Simulation summary

- Ti3Si5C8 [P-4]: PET-OMAD-S (machine-learned potential) (remark: without LO-TO splitting) top optical phonon 802 cm-1
- LiSi$_{2}$N$_{3}$ [Cmc2$_{1}$, No. 36], +1.12% [100]/[001] shear strain: LDA (remark: without LO-TO splitting) top optical phonon 1071 cm-1
- In$_{2}$AgCu intermetallic [P$\bar{6}$m2, No. 187]: PET-OMat-S (machine-learned potential) (remark: without LO-TO splitting) top optical phonon 174 cm-1
- ZrRu3C [Pm-3m], at 6 GPa: PBE+rVV10L (remark: without LO-TO splitting) top optical phonon 555 cm-1
- Pb$_{3}$Ge$_{2}$Sn [P3m1, No. 156]: PET-MAD-S 1.6 (machine-learned potential) (remark: without LO-TO splitting) top optical phonon 203 cm-1
- wurtzite boron phosphide: PET-OMat-S+D3(BJ) (machine-learned potential) (remark: without LO-TO splitting) top optical phonon 819 cm-1; vs experimental value: BP (zinc blende, F-43m): highest zone-centre phonon = 794 cm⁻¹ (300 K, Raman scattering)
- B2 NiGa, -3% (110) biaxial strain, out-of-plane dimension fixed: SevenNet-0 (machine-learned potential) (remark: without LO-TO splitting) top optical phonon 258 cm-1
- BaBiO$_{2}$I [Cmcm, No. 63]: PBEsol (remark: without LO-TO splitting) top optical phonon 513 cm-1